FeB-type LaSi (Pnma): theory against experiment

### Band gap
| source | value | notes |
|---|---|---|
| DFT (PBE) | 0.00 eV | calculated |
| PBE+D3(BJ) | 0.00 eV | calculated |
| HSE06 hybrid DFT | 0.00 eV | calculated |
| DFT-LDA | 0.00 eV | calculated |
| PBE+D4 | 0.00 eV | calculated |
| WC | 0.00 eV | calculated |
| DFT (PBEsol) | 0.00 eV | calculated |
| PBEsol+SOC | 0.00 eV | calculated |
| optB86b-vdW | 0.00 eV | calculated |
| HSEsol | 0.00 eV | calculated |
| PBE+D3 | 0.00 eV | calculated |
| r2SCAN meta-GGA | 0.00 eV | calculated |
| vdW-DF-cx | 0.00 eV | calculated |
| r2SCAN+rVV10 | 0.00 eV | calculated |
| measured | 0 eV | metallic, no gap |

### Formation energy
| source | value | notes |
|---|---|---|
| DFT-LDA | -0.753 eV/atom | calculated |
| SCAN | -0.772 eV/atom | calculated |
| revTPSS | -0.825 eV/atom | calculated |
| LAK | -0.705 eV/atom | calculated |
| DFT (PBEsol) | -0.775 eV/atom | calculated |
| revPBE | -0.728 eV/atom | calculated |
| PET-OMAD-S (machine-learned potential) | -0.778 eV/atom | calculated |
| r2SCANh | -0.838 eV/atom | calculated |
| vdW-DF2 | -0.574 eV/atom | calculated |
| HSE06 hybrid DFT | -0.829 eV/atom | calculated |
| r2SCAN meta-GGA | -0.803 eV/atom | calculated |
| optB86b-vdW | -0.756 eV/atom | calculated |
| PBE0 | -0.842 eV/atom | calculated |
| MACE-MPA-0 (a learned potential that was trained on PBE), at its own relaxed structure and not DFT's | -0.764 eV/atom | calculated |
| measured | -130 kJ/mol, or -0.65 eV/atom | formation enthalpy, 298 K |

### Density
| source | value | notes |
|---|---|---|
| r2SCAN meta-GGA | 5.35 g/cm³ | calculated |
| DFT (PBEsol) | 5.599 g/cm³ | calculated |
| r2SCAN+rVV10 | 5.41 g/cm³ | calculated |
| derived from the RPA on the volume (on r2SCAN's orbitals) | 5.46 g/cm³ | calculated |
| DFT-LDA | 5.718 g/cm³ | calculated |
| DFT (PBE) | 5.406 g/cm³ | calculated |
| measured | 5.386 g/cm³ | orthorhombic, X-ray density |
| measured | 5.43 g/cm³ | X-ray |

### Debye temperature
| source | value | notes |
|---|---|---|
| DFT (PBEsol) | 312 K | calculated |
| PET-OMAD-S (machine-learned potential) | 271.8 K | calculated |
| measured | 317 K | ceramic, calorimetric, heat capacity |

### Resistivity at 300 K
| source | value | notes |
|---|---|---|
| r2SCAN meta-GGA | 66.98 μΩ cm | calculated |
| DFT (PBEsol) | 59.84 μΩ cm | calculated |
| measured | 340 μΩ cm | 293 K |